Computed values

Ca2SiS4 (space group Pnma)
functional: r²SCANh
computed band-gap energy: 4.22 eV

GaMn3 (space group Pm-3m)
functional: r2SCAN
computed band-gap energy: 0.00 eV
measured: GaMn3 (tetragonal DO22, I4/mmm): band gap 0 eV (a metal, no gap)

BeSrO2 (space group P3_121)
functional: the RPA on formation and cohesion (on r²SCAN's orbitals)
formation energy in the random phase approximation: -3.01 eV atom⁻¹
atomisation energy per atom within the random phase approximation (RPA): 5.42 eV atom⁻¹

IrScNi2MgLi5O10 (11-1) surface (space group C2)
functional: r2SCAN
remark: may be polar
specific surface energy: 1.10 J/m^2

ZrF4 (space group Cmcm)
functional: r²SCAN+rVV10
mean atomic volume: 13.3 Å³/atom
measured: ZrF4 (P42/m): volume 12.04 Å³/atom (293 K, diffraction)

W2Fe2O9 (space group P2_1/m)
functional: HSE06
computed smallest direct band-gap energy E_g,dir: 2.97 eV

Cr2O3 (space group P6_322)
functional: r²SCAN+U
rigidity modulus: 121 GPa
Young's modulus E: 309 GPa
measured: Cr2O3 (R-3c): Young's modulus 314 GPa (experimental value quoted through Pina et al.); Cr2O3 (α-Al2O3 type (trigonal), R-3c): shear modulus 123.2 GPa (single crystal, 293 K, Hill average, ultrasonic pulse)

ZnMn2C (space group P4/nmm)
functional: r2SCAN
computed band-gap energy: 0.00 eV